crystal & symmetry & theory & modulus of rigidity (G) [GPa] & Young's modulus E [GPa] & expt. \\
\hline
Ca12Al14O33 & P1 & DFT (r2SCAN) & 53 & 136 & - \\
2H-ZnS & - & DFT (r2SCAN) & 35 & 92 & shear modulus 33.3 GPa (single crystal), Young's modulus 87.3 GPa (single crystal) \\
AcTaO4 & I41/a & DFT (r2SCAN) & 32 & 88 & - \\
Ni5Rh2Ga & P4/mmm & DFT (r2SCAN) & 83 & 222 & - \\
ordered Ni4In1.5Ga0.5N & P21/m & DFT (r2SCAN) & 55 & 148 & - \\
K2BiNbO6 & R3 & DFT (r2SCAN) & 29 & 77 & - \\
Mn2FeN3 & P63/mmc & DFT (r2SCAN) & 70 & 186 & - \\
AcMo6Se8 & R-3 & DFT (r2SCAN) & 34 & 88 & - \\